{"compound": "MnPd₅", "space_group": "Cmmm", "method": "PBEsol+DMFT", "largest lasting moment of a d shell in the paramagnet [μB]": 4.147, "largest instantaneous moment of a d shell [μB]": 4.221}
{"compound": "Cs₄Cu₄Te₃Se", "space_group": "Cm", "system": "uniaxial ε_[100] = -4.5%, ε⊥ = 0", "method": "PBEsol+D3", "energy relative to the unstrained cell [meV/atom]": 6.403, "uniaxial stress, positive in tension [GPa]": -1.264}
{"compound": "Be₂SnGeP₂As₂", "space_group": "C2", "method": "LDA", "volume [Å³ per atom]": 19.2}
{"compound": "PdF2-type MgF₂", "system": "under 4 GPa pressure", "method": "r²SCAN", "volume [Å³ per atom]": 9.6, "measured": "MgF2 (P42/mnm) at ambient pressure: volume 10.88 Å³/atom (diffraction)"}
{"compound": "RhAl₃", "space_group": "P6₃/mmc", "method": "r²SCAN", "density [g/cm³]": 5.028, "mean distance to the nearest neighbour [Å]": 2.502, "lattice constant a [Å]": 4.256, "lattice constant c [Å]": 7.743, "mean distance from the Rh site to its 11 nearest neighbours [Å]": 2.656}
{"compound": "ZnSe", "space_group": "P4₂/mnm", "method": "GGA-PBEsol", "volume [Å³ per atom]": 23.5, "measured": "ZnSe (F-43m): volume 22.76 Å³/atom (diffraction)"}
{"compound": "Ir₂PdGa₃", "space_group": "P4/mmm", "system": "+3% [100]/[001] shear strain", "method": "r²SCAN", "calculated band gap [eV]": 0.00}
{"compound": "Be₄CdTe₅", "space_group": "I4̄m2", "system": "+0.8% [001] uniaxial strain", "method": "PET-OMat-S (machine-learned potential)", "remark": "without LO-TO splitting", "highest zone-center phonon frequency [cm⁻¹]": 505}